## InNaF4 in P21/c
HSE06 results
theoretical bandgap energy: 6.70 eV

## NbBa3NaO6 in R-3c
r2SCANh results
theoretical bandgap energy: 4.45 eV

## Sr12(O2)13 in P-1
r2SCAN results
theoretical bandgap energy: 0.57 eV

## Ni3UO6 in C2/m
HSE06 results
theoretical bandgap energy: 2.67 eV

## CrTlRb2Se3 in Ama2
PBE results
theoretical bandgap energy: 1.14 eV

## As2TeSe2 in P1
HSE06 results
theoretical bandgap energy: 1.35 eV
lab value: As2TeSe2 (amorphous): optical gap = 1.01 eV (optical absorption edge)

## monoclinic germanium monoarsenide
HSE06 results
theoretical bandgap energy: 0.95 eV
lab value: band gap = 0.8 eV (monoclinic layered, single crystal, 77 K, scanning tunnelling spectroscopy)

## BaNaSb in P-62m
r2SCAN+rVV10 results
theoretical bandgap energy: 1.12 eV